Task: estimate the DFT-PBE result for SrZrPd4Ga4 (P4mm).
Answer: average volume per atom 19 A^3/atom

Q: What does DFT-PBEsol give for AuAgZn6 (R-3m) (at 2.5 GPa)?
A: The average volume per atom is 14 A^3/atom.

Q: What does SevenNet-0 (machine-learned potential) give for ordered Sn0.5Ge0.25Si0.25O2 (C2)?
A: The average volume per atom is 18 A^3/atom.

Task: estimate the DFT-PBE result for ordered InTe0.75S0.25 (Cmmm) (+1.6% (001) biaxial strain).
Answer: average volume per atom 33 A^3/atom

Task: estimate the DFT-PBEsol result for ScInB2O6 (R-3) (+1.2% uniaxial strain along [1-100]).
Answer: average volume per atom 10 A^3/atom

Q: What does MACE-MPA-0 (machine-learned potential) give for In6WO12 (R-3) (-1.5% (0001) biaxial strain)?
A: The average volume per atom is 13 A^3/atom.
Measurements on unstrained In6WO12 (R-3) find a volume of 12.19 Å³/atom (diffraction).

Task: estimate the rev-vdW-DF2 result for Mo4Se7Te (Cm) (+2% uniaxial strain along [001]).
Answer: average volume per atom 21 A^3/atom

Task: estimate the DFT (LDA) result for cadmium tin nitride (R3m).
Answer: average volume per atom 15 A^3/atom

Task: estimate the r2SCAN+D3(BJ) result for MgCdPI (P3m1) (+1% (0001) biaxial strain).
Answer: average volume per atom 31 A^3/atom

Q: What does DFT (LDA) give for common salt?
A: The average volume per atom is 21 A^3/atom.
Measurements on it find a volume of 22.43 Å³/atom (diffraction).

Task: estimate the MACE-MPA-0 (machine-learned potential) result for YSc4InN6 (Amm2) (+2.4% (001) biaxial strain).
Answer: average volume per atom 15 A^3/atom

Task: estimate the DFT-PBEsol result for SbGaAsN (I2_12_12_1).
Answer: average volume per atom 19 A^3/atom